First-principles data

Compound & Space group & Theory & Remark & Enthalpy of formation [eV per atom] & measured \\
\hline
ZnSiF6 (zinc fluorosilicate) & R-3 & r2SCAN+D4+SOC & - & -3.1 & - \\
uzonite (tetraarsenic pentasulfide) & - & r2SCAN+D3(BJ) & - & -0.2 & - \\
RhYLiSb & F-43m & PET-OMAD-S (machine-learned potential) & - & -0.8 & - \\
GaTi2 & I4/mmm & RPA@r2SCAN & - & -0.4 & GaTi2 (P63/mmc): formation enthalpy -117 kJ/mol (give or take 0.015, by high-temperature direct synthesis calorimetry) \\
Ni2SrF6 & P-31m & LDA & doubtful: it includes the strain energy of another functional's geometry & -2.5 & - \\
FeGaPb & F-43m & vdW-DF-cx & not the ground state & 0.4 & - \\
Zn2GeSiP4 & I-4 & PET-OMAD-S+D3(BJ) (machine-learned potential) & - & -0.2 & - \\
Zn3MgTe4 & P-4m2 & AM05 & doubtful: it includes the strain energy of another functional's geometry & -0.5 & - \\
GeIn2S2Te2 & R3m & HSE06 & doubtful: it includes the strain energy of another functional's geometry & -0.3 & - \\
Pt5Ga & Cmmm & r²SCAN & - & -0.3 & - \\
Sn3NiN & Cmcm & PET-OMat-S (machine-learned potential) & - & 0.2 & - \\
TlAgNa2Br3Cl3 & P1 & r2SCAN+SOC & - & -1.2 & - \\
Ga2Na6As3P & Cm & r²SCAN & - & -0.6 & - \\
RhVTaTi & F-43m & rSCAN & doubtful: it includes the strain energy of another functional's geometry & -0.3 & - \\
CdAlB4 & P6/mmm & GGA-PBEsol & - & 0.2 & - \\
Hg2GeSiBi4 & I-4 & HSE06 & - & 0.2 & - \\
Sn2Cu2NiCo3 & Fmmm & r²SCAN & doubtful: it relaxed to a cell whose proportions differ from the given one's by over 8% & 0.1 & - \\
In2SnS5 & P1 & r²SCAN & - & -0.6 & - \\
TiCdSeO6 & P312 & GGA-PBEsol & - & -1.6 & - \\
HfPtS3Te & P3m1 & HSE06 & doubtful: it includes the strain energy of another functional's geometry & -0.9 & - \\
Sn2Pd & Fm-3m & MACE-MPA-0 (machine-learned potential) & - & -0.4 & Sn2Pd (I41/acd): formation enthalpy -150 kJ/mol (at 300 K, by direct drop calorimetry) \\
Al3Co2Mn & P4/mmm & PET-OMat-S (machine-learned potential) & - & -0.5 & - \\
AuBa2N & R-3m & MACE-MPA-0 (machine-learned potential) & - & -0.5 & - \\
RhV2C & P6_3/mmc & r2SCAN+SOC & - & -0.6 & - \\
GaAu2BS4 & I-4 & GGA-PBEsol & - & -0.3 & - \\
CdLi2GeS3Se & Cm & GGA-PBEsol & - & -0.8 & - \\
ZnAlNO & Pca21 & PBEsol+D3 & doubtful: it includes the strain energy of another functional's geometry & -1.7 & - \\
Al2GaInSb4 & P-4m2 & PET-OMAD-S (machine-learned potential) & - & -0.1 & - \\
NiN (nickel mononitride) & F-43m & PET-OMat-S (machine-learned potential) & - & 0.4 & - \\
AlW6Si & Pm-3 & rMS-RPBEl & - & -0.1 & - \\
Mg3Au2In & P4/mmm & GGA-PBEsol & - & -0.5 & - \\
Ti3Fe6In2Ga & Immm & PET-OMat-S (machine-learned potential) & - & -0.1 & - \\